polar orthorhombic zirconia (ε_[001] = +1.5%, uniaxial) was studied in MACE-MPA-0 (machine-learned potential), where its mean atomic volume equals 11.9 Å^3/atom. Experimentally, unstrained ZrO2 (Pca21) has a volume of 11.28 Å³/atom (diffraction).

ordered AlAs₀.₅Sb₀.₅ (R3m) was studied in DFT (PBEsol), where its orientationally averaged effective hole mass (harmonic average) equals 0.170 m_e, its VRH shear modulus G equals 33.62 GPa, its Young's modulus (Voigt–Reuss–Hill average) equals 85.25 GPa, its C11 equals 110.6 GPa and its C12 equals 37.85 GPa.

Within DFT (r2SCAN), Mo₃HfN₄ (P2/m) ([001], [010] shear strain component = +2.25%) is found to have an average nearest-neighbor distance ⟨d_NN⟩ of 2.178 Å, a shortest bond length from Mo to its first coordination sphere of 2.173 Å and a longest Mo–X distance (X = first-shell neighbor) of 2.231 Å.

HfS2 (P63mc) was studied in r2SCAN+D3(BJ), where its orientationally averaged effective hole mass (harmonic average) equals 0.810 m_e.

Pb₃C₂Ge (P3m1) (+0.75% (0001) biaxial strain) was studied in DFT (PBE), where its DOS within ~0.2 eV of E_F equals 0.240 states/eV per atom, its strain-induced change in total energy equals 0.594 meV/atom and its direction-averaged in-plane stress σ_ip (positive for tension) equals 0.768 GPa.

AlTaTi₂C₂ (P6₃/mmc) (-3.6% (0001) biaxial strain) was studied in DFT (LDA), where its calculated bandgap energy equals 0.00 eV.

Within DFT (LDA), Sn₂Mn₃V₃ (Amm2) (+0.8% (001) biaxial strain) (remark: doubtful) is found to have a DOS within ~0.2 eV of E_F of 0.926 states/eV per atom, a spin polarisation near the Fermi level of 21.84 % and a maximum atom-resolved spin moment of 1.825 Bohr magnetons.

Within DFT (PBE), TiCo (Pm-3m) (remark: doubtful) is found to have a spin polarisation near the Fermi level of 47.31 %.

In₄TeSeS₂ (P3m1) was studied in optB86b-vdW, where its E_f equals -0.47 eV per atom.

Nb₂TaAsO₁₀ (Pm) (ε_[010] = -2%, uniaxial) was studied in DFT (r2SCAN), where its mean atomic volume equals 13.2 Å^3/atom.

Within TPSS, Ru₃Sr₂BaO₉ (Cmmm) (remark: doubtful: it includes the strain energy of another functional's geometry) is found to have an E_f of -1.82 eV per atom.

Within DFT (PBE), VSrO₃ (Pm-3m) (using the SrMoO₃ cell parameters) (remark: doubtful: the k-mesh, or the interpolation on it, may be too coarse) is found to have a spin polarisation near the Fermi level of 25.40 % and a maximum atom-resolved spin moment of 0.376 Bohr magnetons.

WZrSe₂Te₂ (P2/m) was studied in PBE+D3(BJ), where its E_f equals -0.58 eV per atom.

ordered Zr₀.₅Ti₀.₅O₂ (I-4m2) (+1.6% equibiaxial strain in (001), other strain components zero) was studied in PET-OMAD-S (machine-learned potential), where its strain-induced change in total energy equals 8.747 meV/atom and its direction-averaged in-plane stress σ_ip (positive for tension) equals 6.596 GPa.

Within GFN1-xTB (tight binding), ordered Si₀.₅Ge₀.₅ (Pmna) (-3% (001) biaxial strain) is found to have a calculated bandgap energy of 0.00 eV. In the lab, Si0.5Ge0.5 (alloy, amorphous) shows an optical gap of 1.43 eV (film, hydrogenated a-Si,Ge:H, about 50 at.% Ge, magnetron sputtered, Tauc plot).

Within DFT (PBEsol), ordered Rb₀.₅Li₀.₅Au (P4/mmm) (at 4 GPa) (remark: doubtful) is found to have a mean magnitude of the group velocity on the Fermi surface of 5.843 10⁵ m/s.

Within DFT (PBEsol), Ag2PdBr4 (P4/mmm) (on the lattice of K2PdBr4) is found to have an average nearest-neighbor distance ⟨d_NN⟩ of 2.699 Å and an average Ag-site bond length (8 nearest neighbors) of 3.375 Å.

Within WC, ordered Sn₀.₅Ge₀.₅ (P6₃/mmc) (remark: doubtful: it includes the strain energy of another functional's geometry) is found to have an energy relative to the P2/c phase of 48.43 meV/atom.

Within MACE-MPA-0 (machine-learned potential), ZrTiPb₂O₆ (Amm2) (remark: doubtful: it relaxed to a cell whose proportions differ from the given one's by over 8%; without LO-TO splitting) is found to have a maximum zone-center phonon frequency (no LO-TO splitting) of 786 cm^-1.

cubic sodium sulfide was studied in DFT (r2SCAN), where its E_f equals -1.29 eV per atom. As measured, it has a formation enthalpy of -364.8 kJ/mol, or -1.26 eV/atom (298 K).

Within DFT (LDA), VHfO₄ (P2₁) (remark: doubtful) is found to have a mean atomic volume of 10.7 Å^3/atom.

Within DFT (r2SCAN), InTi₃N₄ (Pm-3m) (remark: without LO-TO splitting) is found to have a maximum zone-center phonon frequency (no LO-TO splitting) of 638 cm^-1.

Within HSE06@PBE, 4H-SnS2 (P63mc) is found to have a calculated minimum direct band gap of 2.358 eV. Experiment gives SnS2 (CdI2 type, P-3m1) a smallest direct gap of 2.88 eV (single crystal, forbidden direct transitions, optical absorption).

MoPt2Si3 (Pmc21) was studied in PET-OMAD-S (machine-learned potential), where its mean atomic volume equals 14.5 Å^3/atom. In the lab, MoPt2Si3 (Pmc21) shows a volume of 14.57 Å³/atom (293 K, diffraction).